Within DFT-r2SCAN, orthorhombic elemental iodine in Cmce, #64 is found to have a lattice parameter a of 7.744 Å, a b lattice parameter of 4.635 Å and a unit-cell edge length c of 9.857 Å. Experiment gives it a = 7.159, b = 4.691, c = 9.801 Å (100 K, diffraction, on the paper's own axes).
gurimite (barium orthovanadate) was studied in DFT-PBE, where its lattice parameter a equals 5.855 Å and its unit-cell edge length c equals 21.413 Å. As measured, it has a = 5.791, c = 21.321 Å (diffraction).